First-principles data

Q: What does PBEsol give for Sc4GeSe3 (Cmmm, No. 65)?
A: The computed band gap is 0.00 eV.

Task: estimate the vdW-DF-C09 result for SrRhNiBiSb (P4/nmm, No. 129) (+6.75% shear deformation between [100] and [001]).
Answer: computed band gap 0.00 eV

Q: What does HSE12s give for La4LuZr3Bi2Sb2 (C2)?
A: The computed band gap is 0.00 eV.

Q: What does GW (G0W0@r2SCAN) give for Fe2As2N3Br3 (P1, No. 1)?
A: The computed band gap is 1.14 eV.

Q: What does r2SCAN give for delafossite CuGaO2 (R-3m, No. 166) (+1.5% strain along [11-20], no Poisson relaxation)?
A: The computed band gap is 1.20 eV.
When unstrained CuGaO2 (R-3m) is measured, the band gap is 2.55 eV (powder, optical absorption).

Q: What does HSE06 give for Sn3Ge3Se5Te (P4mm, No. 99) (+1.6% biaxial strain parallel to (001))?
A: The computed band gap is 0.54 eV.

Task: estimate the r2SCAN+rVV10 result for C52H46S4 (P-1, No. 2).
Answer: computed band gap 2.01 eV

Q: What does PBEsol0 give for Sb6MoO12 (R-3)?
A: The computed band gap is 3.59 eV.